First-principles data

At the PBEsol level, tin incorporated on the antimony sublattice (SnSb) (site 2 of 3) in Cu3PdBa2Sb4 [C222] (1 in 12) (remark: doubtful) shows a substitution energy E_sub of 0.12 eV.
At the PET-OMat-S+D3(BJ) (machine-learned potential) level, a free-standing 2D crystal of BiSbTe3 [R3m] (1 layer) shows an energy of cleavage of 0.39 J m-2.
According to LDA, N substituting for As in Al6P5As [C222] (1 in 6) has a calculated widest band gap in the vicinity of the Fermi level of 1.328 eV and a calculated energy separation between the highest filled and lowest empty states of 1.328 eV.
At the WC level, a (001)-oriented slab of PbBa4At4 (about 11 Å thick (on the ordered crystal's own axes), with Br for the outermost At) shows a calculated energy gap of 0.63 eV.
According to PBEsol, N substituting for O (4-fold site) in NaBa2Ta3O9 [P-3m1] (1 in 18) has an average DOS within approximately ±0.4 eV of the Fermi level of 0.172 states/eV per atom.
At the r2SCAN level, Al3RhNb2 [P63/mmc] shows a unit-cell parameter a of 5.203 angstrom, a c-axis lattice parameter of 7.888 angstrom, a density ρ of 6.639 g cm⁻³, a mean NN distance of 2.597 angstrom and a shortest interatomic distance of 2.494 angstrom.
At the HSE06 level, MoTa7 [I4/mmm] shows an average DOS within approximately ±0.2 eV of the Fermi level of 0.968 states/eV per atom.
At the TM level, Ga2InMgRu8Fe4 [I4/mmm] shows an average DOS within approximately ±0.4 eV of the Fermi level of 0.794 states/eV per atom, a spin polarization near E_F of 47.59 % and a maximum local spin moment of 2.787 Bohr magnetons.
According to vdW-DF2, calcium incorporated on the strontium sublattice (CaSr) (4-fold site) in InCuSr2O3S [P4/nmm] (1 in 8) has a calculated widest band gap in the vicinity of the Fermi level of 0.785 eV and a calculated energy separation between the highest filled and lowest empty states of 0.785 eV. Experiment gives undoped InCuSr2O3S (P4/nmm) a band gap of 2.29 eV (powder, diffuse reflectance).
At the LDA level, CoHfSi [P4/nmm] shows an average DOS within approximately ±0.4 eV of the Fermi level of 0.700 states/eV per atom.
According to r2SCAN, titanium incorporated on the gadolinium sublattice (TiGd) in NiGdO3 [R-3c] (1 in 8) (remark: doubtful: it includes the strain energy of another functional's geometry) has a substitution energy E_sub of 1.30 eV.
According to PBEsol, a (10-10)-oriented Au2NiSc3 surface [P-3m1] (4.0 Å film) has a work function φ of 3.23 eV.